Ga16 Ni7 Pt1 S32 (space group C2/m) | r2SCAN+rVV10 | site magnetic moment (max.) 1.41 μ_B | spontaneous magnetization 0.00 T | energy gain of the FM state over the most stable alternative spin configuration -16 meV per magnetic atom
O3 Ra1 Ti1 (space group P4mm) | r2SCAN+rVV10 | ΔHf -3.37 eV per atom
Bi2 Ca1 O6 (space group P42/mnm) | r2SCAN+rVV10 | calculated lowest direct bandgap 0.12 eV
BeSiAs2 (space group Pmc21) | an optimally tuned hybrid (PBE-based, with a spin-orbit correction) | offset of the lowest direct gap above the band gap, calculated with the optimally tuned hybrid 0.32 eV
ε-Bi2O3 (space group Pccn) | DFT (r2SCAN) | G-modulus 25 GPa | Young modulus 58 GPa; vs expt.: Bi2O3 (β (tetragonal)): Young's modulus 90 GPa (490 nm film on fused quartz, (021) oriented, nanoindentation)
As1 Cs1 O2 Te2 Ti4 (space group P4/mmm) | DFT (r2SCAN) | volume per atom 20.8 Å³/atom
Mg2SeF2 (space group I41/amd) | hybrid DFT (HSE06) | ΔHf -2.69 eV per atom
Hg2 Ir3 Sc4 (space group I4/mmm) | DFT (r2SCAN) | bulk modulus B0 116 GPa
Ac1 As2 Ni2 (space group P4/nmm), (100) facet, NSP calculation | DFT (r2SCAN) | electron work function 3.72 eV
MgZn2Be3S6 (space group Pna21) | hybrid DFT (HSE06) | calculated lowest direct bandgap 4.79 eV
La3O4 (space group P-3m1) | DFT (r2SCAN) | ΔHf -3.48 eV per atom
In1 Pt3 Sn5 (space group Imm2) | DFT (r2SCAN) | ΔHf -0.49 eV per atom
In2 K2 La5 Te6 (space group P-3m1) | DFT (PBEsol) | ΔHf -1.32 eV per atom
Rb3Mg3CH3Cl8 (space group Pmm2) | r2SCAN+rVV10 | total magnetic moment per atom 0.00 μB per atom
LuY2CuO6 (space group P2/c) | DFT (r2SCAN) | volume per atom 12.7 Å³/atom
Cr3C14Te6 (space group P-3) | DFT (r2SCAN) | calculated density 4.45 g/cc | energy above the lowest-energy combination of other phases 24 meV per atom | atomisation energy per atom 5.81 eV per atom | DOS(EF) 0.17 per eV per atom
Cu(NO3)2 (space group I41/a) | r2SCAN+U (remark: the magnetic order is undecided) | site magnetic moment (max.) 0.68 μ_B | spontaneous magnetization 0.08 T | energy gain of the FM state over the most stable alternative spin configuration 0.0 meV per magnetic atom
Cu3 Pt2 (space group R-3m) | DFT (r2SCAN) | total magnetic moment per atom 0.00 μB per atom
Ba1 La2 O5 Zn1 (space group I4/mcm) | DFT (r2SCAN) | ΔHf -3.07 eV per atom
CuMgBeAlS4 (space group P21/c) | hybrid DFT (HSE06) | calculated lowest direct bandgap 3.93 eV
Ba2RhZn (space group P63/mmc), (0001) surface | RPA, on RPBE's structures | H adsorption energy (RPA) -0.52 eV
Rb2HfF6 (space group C2/m) | DFT (r2SCAN) | volume per atom 19.5 Å³/atom; vs expt.: Rb2HfF6 (P-3m1): volume 17.43 Å³/atom (diffraction)
Ni1 P1 Zn1 (space group P4/nmm), (101) facet, NSP calculation | DFT (r2SCAN) | surface energy σ 0.92 J/m^2
Al1 B6 Ta2 (space group P6/mmm) | DFT (r2SCAN) | calculated density 9.36 g/cc | atomisation energy per atom 6.77 eV per atom | DOS(EF) 0.25 per eV per atom
RhIrP (space group Fm-3m) | DFT (r2SCAN) | volume per atom 14.1 Å³/atom
PbSnO2F4 (space group P-1) | DFT (r2SCAN) | volume per atom 13.4 Å³/atom
Al1 Ga5 Pt6 (space group P-62m) | DFT (r2SCAN) | total magnetic moment per atom 0.00 μB per atom
I18 Ni1 Pb8 Tb18 (space group P-3m1) | r2SCAN+rVV10 (remark: 4f moments left out) | total magnetic moment per atom 0.05 μB per atom
Al2 As3 Cu1 Ge1 Mg1 S2 (space group C222) | DFT (r2SCAN) | bulk modulus B0 73 GPa
Ba2 Bi3 Mg2 (space group C2/m) | hybrid DFT (HSE06) | calculated bandgap 0.45 eV
Be3P2 (beryllium phosphide) (space group P-4m2) | DFT (r2SCAN) | ΔHf -0.32 eV per atom
Be2 In1 N4 Ta1 (space group I-42m) | r2SCAN+rVV10 | bulk modulus B0 175 GPa